Within AM05, YTlO3 [R32] is found to have an orientationally averaged effective hole mass (harmonic average) of 1.977 mₑ.
hcp Zr was studied in MACE-MPA-0 (machine-learned potential), where its mean atomic volume equals 23.5 Å^3/atom. Experimentally, it has a volume of 23.28 Å³/atom (diffraction).
Within r2SCANh, H2TeO3 [P1] (at 5 GPa) is found to have a calculated lowest direct bandgap of 4.703 eV.
Al4PAs3 [Pmm2] (-0.8% biaxial strain in the (001) plane) was studied in DFT-PBEsol, where its average electron effective mass equals 0.30 mₑ.